In experiments on SnO2 (rutile, P42/mnm), the ionisation energy is 8.5 eV. The (001) surface of rutile SnO2 (P42/mnm) (6.4 Å film) was studied in PW91, where its valence band maximum below the vacuum level equals 6.99 eV.
Within DFT-PBE, O substituting for N (site 1 of 4) in GaAl3N4 (Pm) (1 in 16) is found to have a substitution energy E_sub of -0.55 eV.
Within HSE06@PBE, the (001) PbI2 surface (P42/mnm, No. 136) (4.7 Å film) is found to have a valence band maximum below the vacuum level of 6.59 eV.
When bulk Ge2SSe (alloy, Pnma) is measured, the band gap is 1.38 eV (polarised absorption and photoreflectance). Within HSE06@PBE, a sheet of Ge2SSe (P21/m) (4 layers) is found to have a computed energy band gap of 1.75 eV.
Experimentally, bulk ZnTe (zinc blende, F-43m) has a band gap of 2.25 eV. the (110) zinc blende ZnTe surface (10.7 Å film) was studied in HSE06@PBE, where its computed energy band gap equals 2.55 eV.
CdHg2SeTe2 (P3m1) was studied in DFT-PBEsol, where its computed energy separation between the highest filled and lowest empty states equals 0.000 eV.
Within HSE06@PBE, a sheet of MoSTe (Cm) (1 layer) is found to have a computed energy band gap of 1.65 eV.
Measurements on SnO (P4/nmm) find an electron affinity of 3.8 eV (printed film about 4 nm thick, UPS). Within PBE+D3(BJ), a nanosheet of α-SnO (3 layers) is found to have an electron affinity χ of 3.83 eV.
Within PET-OMat-S (machine-learned potential), LaAu (Cmcm, No. 63) is found to have an E_f of -0.85 eV per atom.
Within DFT-r2SCAN, VNbSe4 (P21/c) is found to have a density of states within about 0.4 eV of the Fermi energy of 0.401 states/eV per atom, a spin polarisation of the electronic states near the Fermi level of 60.80 % and a largest local spin magnetic moment μ_spin of 1.653 μB.
Within DFT (LDA), the (11-20) Sn2SiGe3 surface (P3m1, No. 156) (8.4 Å film, hydrogen-capped) is found to have an electron affinity χ of 3.44 eV.
A neutral vacancy (v_Ge) in hexagonal-diamond Ge (P63/mmc, No. 194) (36-atom cell) was studied in DFT-PBEsol, where its mean outward displacement of first-shell atoms from the defect site equals -0.379 Å and its maximum displacement of a host atom from its unrelaxed position equals 0.446 Å.
Within DFT-r2SCAN, the (11-20) surface of TaMoN2 (P3m1) (7.7 Å film) is found to have an electron work function of 3.83 eV.
The (10-11) surface of corundum-type In2O3 (R-3c) (4.6 Å film) was studied in PET-OMat-S+D3(BJ) (machine-learned potential), where its surface formation energy equals 1.32 J m-2.
the (100) Al3Sn surface (I4/mmm, No. 139) (6.4 Å film) was studied in DFT-r2SCAN, where its density of states within about 0.2 eV of the Fermi energy equals 0.396 states/eV per atom.
Within DFT-PBE, the (10-10) HgS surface (P63mc, No. 186) (10.8 Å film) is found to have an electron affinity χ of 4.93 eV.
HfTa2Nb3N6 (Pm, No. 6) was studied in DFT-PBEsol, where its unit cell dimension a equals 2.979 Å, its b-axis lattice constant equals 5.507 Å and its c lattice constant equals 7.885 Å.
Within PBE+D3(BJ), the neutral O interstitial (O_i) in TiSnS3Se (P3m1, No. 156) (under +1.6% of biaxial strain in the (0001) plane, 24-atom cell, from the pure elements) (remark: doubtful: the cells may differ in a second way, such as a distortion that only some of them made, so their differences needn't come from the stated change) is found to have a formation enthalpy of -1.18 eV.
the (001) arsenopyrite-type RuSbTe surface (6.1 Å film) was studied in DFT-PBEsol, where its valence band maximum below the vacuum level equals 4.68 eV.
A Si-for-P substitution (Si_P) (site 7 of 8) in ordered Ta0.5Nb0.5P (Cm, No. 8) (6.25% Si) was studied in DFT-PBE, where its unit cell dimension a equals 11.88 Å, its b-axis lattice constant equals 3.342 Å, its c lattice constant equals 13.43 Å, its average nearest-neighbor distance at the 6-coordinate dopant site equals 2.577 Å and its relative change in volume per atom equals 0.385 %.
the (101) AuTl2 surface (I4/mcm, No. 140) (4.4 Å film) was studied in DFT-PBEsol, where its mean nearest-neighbour distance equals 2.788 Å, its separation of the film's two opposite outermost atomic planes equals 3.932 Å and its smallest interatomic separation equals 2.692 Å.
A neutral Nb antisite on the W site (Nb_W) (site 2 of 2) in ordered Ta0.5Nb0.5WSe4 (Pmm2, No. 25) (24-atom cell) was studied in DFT (LDA) (remark: doubtful), where its density of states within about 0.4 eV of the Fermi energy equals 0.521 states/eV per atom.
A Sb-for-Ta substitution (Sb_Ta) in TaSiC2 (P63mc, No. 186) (25% Sb) was studied in DFT-PBE, where its density of states within about 0.4 eV of the Fermi energy equals 0.252 states/eV per atom.
In substituting for Sn in SnGeN2 (Ima2) (1 in 8) was studied in DFT-r2SCAN, where its substitution energy E_sub equals 0.40 eV.
Within PET-OMat-S (machine-learned potential), SnSi2Ge3 (Imm2, No. 44) is found to have an E_f of 0.05 eV per atom.
Within DFT-PBEsol, the (11-20) ordered InP0.5As0.5 surface (R-3m, No. 166) (3.9 Å film) is found to have a surface formation energy of 0.56 J m-2.
A Sn-for-Ge substitution (Sn_Ge) in ordered Ge0.5Si0.5O2 (P-421m, No. 113) (1 in 4) was studied in HSE06@PBE, where its computed largest energy gap near the Fermi level equals 4.763 eV and its computed energy separation between the highest filled and lowest empty states equals 4.763 eV.
Experiment gives PbTiO3 (P4mm) a volume of 12.68 Å³/atom (298 K, diffraction). tetragonal perovskite PbTiO3 was studied in DFT-PBE (remark: doubtful: it relaxed to a cell whose proportions differ from the given one's by over 8%), where its atomic volume equals 14.1 Å^3/atom.
A neutral missing Cd atom (v_Cd) (next to 4 Se) in ordered CdSe0.5S0.5 (P-4m2, No. 115) (24-atom cell) was studied in DFT (LDA) (remark: doubtful), where its computed largest energy gap near the Fermi level equals 0.615 eV.
Within DFT-PBEsol, Si2GeSn (P-4m2) (under +2% of biaxial strain in the (001) plane) is found to have a unit cell dimension a of 4.156 Å and a c lattice constant of 5.695 Å.
In experiments on bulk BAs (zinc blende, F-43m), the smallest direct gap is 4.12 eV (300 K, spectroscopic ellipsometry). A nanosheet of BAs (P63/mmc, No. 194) (1 layer) was studied in HSE03, where its computed E_g^dir equals 1.072 eV.
A nanosheet of ordered In0.5Ga0.5S0.5Se0.5 (R3m, No. 160) (2 layers) was studied in DFT-PBE (remark: doubtful), where its valence band maximum below the vacuum level equals 6.20 eV.